When orthorhombic lithium carbonate (Cmc2_1, orthorhombic) is calculated with r2SCAN0, the calculated least direct gap is 8.89 eV, the density is 2.17 g/cm³ and the energy above competing phases is 31 meV/atom. As measured, Li2CO3 (C2/c) has an optical gap of 7.5 eV (roughly, between 7.1 and 7.6 eV by the onset's assumed shape, at 295 K, by reflection electron energy loss spectroscopy). As measured, Li2CO3 (monoclinic, C2/c) has a density of 2.111 g/cm³. We ran DFT-r2SCAN on Mn3Fe4Pd8Al9 (P4/mmm) and found that its net moment is 0.20 μB/atom. When rhombohedral GdTa4C5 (R-3m, rhombohedral) (compare: mixture) is calculated with DFT-PBE, the band gap in PBE is 0.00 eV. When VO (Pmmn) is calculated with DFT-HSE06, the band gap by HSE06 is 3.16 eV. We ran r2SCAN+U on NaNiO2 (P21/c) and found that its density is 4.80 g/cm³ and its energy above competing phases is 8 meV/atom. Measurements on NaNiO2 (monoclinic low-temperature form, C2/m) find a density of 4.72 g/cm³. We ran DFT-r2SCAN on orthorhombic Mn6Si5 (Ibam, orthorhombic) and found that its net moment is 1.37 μB/atom. When orthorhombic manganese(II) oxide (Pbca, orthorhombic) is calculated with DFT-HSE06, the net moment is 0.00 μB/atom. When tetragonal LaRu2P2 (I4/mmm, tetragonal) is calculated with DFT-r2SCAN, the density is 7.53 g/cm³, the cohesive energy is 5.81 eV/atom and the states at Fermi level is 0.54 per eV per atom.